Simulation summary

* NbAcO3 in No. 74: PBEsol formation energy -2.8 eV/atom
* Cs4PbO3 in P21: r2SCAN+rVV10 volume 29 Å³/atom; vs measured: volume 29.84 Å³/atom (diffraction)
* K12Ti2SiS12 in P-421c, gap: HSE06, wavelength: 589, thickness: 500: r2SCAN with independent particles and HSE06's gap, at long wavelengths long-wave refractive index by independent particles 1.92, long-wave birefringence by independent particles 0.030
* NbCaO3 in No. 74: r2SCAN width of the clear window above the lowest plasmon 2.67 eV, width of the hyperbolic range of photon energy 0.00 eV, chroma C* 50, lightness L* 41, redness a* 42, yellowness b* 27